Computed values

| compound | symmetry | system | lab value | theory | remark | volume [Å³ per atom] |
|---|---|---|---|---|---|---|
| Ca2HfSnO6 | P4/mmm, No. 123 | - | - | GGA-PBE | - | 14 |
| alpha-NaOH | - | ε_[100] = -1%, uniaxial | unstrained NaOH (P21/m): volume 10.98 Å³/atom (diffraction) | GGA-PBE | - | 11 |
| CuAl2O4 spinel | - | - | volume 9.33 Å³/atom (diffraction) | GGA-PBE | - | 10 |
| GaAlP2 | P3m1 | at 5 GPa | - | MACE-MPA-0 (machine-learned potential) | - | 20 |
| Fe | Fm-3m | - | Fe (Im-3m): volume 11.64 Å³/atom (10 K, diffraction) | GGA-PBE | doubtful | 10 |
| Fe4Co3Pt | Cmmm, No. 65 | ε_[010] = -1%, uniaxial | - | MACE-MPA-0 (machine-learned potential) | - | 12 |
| Au2O3F | R-3m | - | - | GGA-PBEsol | - | 16 |
| AuSn8Sb | C222, No. 21 | (001) biaxial strain, ε = -0.8% | - | r²SCAN | - | 27 |
| tetrataenite (NiFe) | - | (001) biaxial strain, ε = +0.75% | unstrained NiFe (P4/mmm): volume 11.49 Å³/atom (diffraction) | PET-OMat-S (machine-learned potential) | - | 11 |
| GeSi2O6 | C222, No. 21 | under 8 GPa pressure | - | rigid-ion Morse (force field) | - | 14 |
| Zn5Se4Te | I-4m2 | -2% biaxial strain in the (100) plane | - | PBE+D3(BJ) | - | 23 |
| MgZnTe2 | P3m1 | -1.2% biaxial strain in the (0001) plane | - | CHGNet 0.3.0 (machine-learned potential) | - | 32 |